First-principles data

Q: What does MACE-MPA-0 (machine-learned potential) give for HfNi3Zn4 in I4/mmm, #139?
A: The energy of formation is -0.09 eV/atom.

Q: What does DD-RSH-CAM give for wurtzite GaP (biaxially strained by -2.25% in the (11-20) plane, cell otherwise fixed)?
A: The calculated smallest direct gap is 2.154 eV.
Experiment gives GaP (wurtzite, P63mc) a band gap of 2.13 eV (nanostructure, 4 K).

Task: estimate the DFT-PBEsol result for NaLaS2 in R-3m, #166 (remark: without LO-TO splitting).
Answer: top optical phonon 241 cm-1

Task: estimate the AM05 result for PbMg2SeTe2 in Cm, #8 (remark: doubtful: it includes the strain energy of another functional's geometry).
Answer: energy of formation -0.68 eV/atom

Q: What does BEEF-vdW give for VNb2C2 in R-3m, #166?
A: The density of states within about 0.2 eV of the Fermi level is 0.457 states/eV per atom.

Q: What does DFT-PBEsol give for BeZn4SeTe4 in Imm2, #44?
A: The volume is 25.6 Å³/atom.

Task: estimate the rMGGAC result for GeSi6C in P-42m, #111 (lattice parameters set to SnSi6C values).
Answer: density of states within about 0.2 eV of the Fermi level 0.015 states/eV per atom

Q: What does DFT-r2SCAN give for ordered CdS0.25Se0.5Te0.25 in I-42m, #121?
A: The energy of formation is -0.72 eV/atom.

Q: What does DFT-PBEsol give for SrCaAuGa in R3m?
A: The elastic Debye temperature is 165.4 K.

Task: estimate the HSE06+BSE result for Na2ZrBr6 in Fm-3m, #225.
Answer: binding energy of the lowest direct exciton 1.341 eV and energy of the lowest bright exciton 2.698 eV

Q: What does DFT-PBEsol give for NaBiSeTe in R3m?
A: The energy of formation is -0.62 eV/atom.

Task: estimate the SevenNet-l3i5 (machine-learned potential) result for Cs2SrZnBi2 in P-4m2.
Answer: volume 43.8 Å³/atom

Q: What does HSE06+D3(BJ) give for ZnBiI in Cmcm, #63 (+1.6% [001] uniaxial strain)?
A: The calculated smallest direct gap is 0.421 eV.

Task: estimate the DFT-PBEsol result for InAsS4 in I-4, #82.
Answer: lowest optical phonon at the zone centre (negative if imaginary) 68.21 cm⁻¹, mean electronic relative permittivity 6.423, long-wavelength refractive index (mean over directions) 2.534 and birefringence (extraordinary less ordinary index) 0.093

Task: estimate the DFT-r2SCAN result for GaAl2P3 in Immm (on the lattice of GaAl2As3) (remark: without LO-TO splitting).
Answer: top optical phonon 227 cm-1

Q: What does DFT-HSE06 give for ZnAlBiTe in R3m (on the lattice of ZnAlSbTe)?
A: The calculated band gap is 1.23 eV.